| Crystal | Symmetry | Theory | V/N [Å^3/atom] | observed |
|---|---|---|---|---|
| TiSn7O16 | C2, No. 5 | HSE06 | 11.6 | - |
| Y9ZnGa2 | Cmmm, No. 65 | PET-MAD-S 1.6 (machine-learned potential) | 28.3 | - |
| Pb2FeNbO6 | Fm-3m | CHGNet 0.3.0 (machine-learned potential) | 13.3 | - |
| YSn | P21/m, No. 11 | MACE-MPA-0 (machine-learned potential) | 27.7 | - |
| Mn3FeB4 | Pc | MACE-MPA-0 (machine-learned potential) | 7.8 | - |
| FrKI2 | R-3m, No. 166 | PBEsol | 50.4 | - |
| MgNiSi | Pnma | PBEsol | 14.0 | - |
| LaYAg2 | Fm-3m, No. 225 | r²SCAN | 25.9 | - |
| Al3GaTe2Se2 | Cm, No. 8 | r2SCAN+D3(BJ) | 27.8 | - |
| Ag2HfS2Se | C2/m, No. 12 | HSE06 | 23.2 | - |
| Zn2PbSnTe4 | P2/m, No. 10 | r²SCAN | 28.2 | - |
| Y6AsPSb4 | Cmmm, No. 65 | r²SCAN | 27.9 | - |
| CdHg4SeS4 | P1, No. 1 | Stillinger-Weber (force field) | 25.6 | - |
| SrPo | Fm-3m, No. 225 | r²SCAN | 40.3 | volume 39.23 Å³/atom (diffraction) |
| SrLa2S2F4 | I4/mmm, No. 139 | PBEsol | 17.6 | - |
| Ta2NbMo2S10 | Cm, No. 8 | r2SCAN+D3(BJ) | 18.7 | - |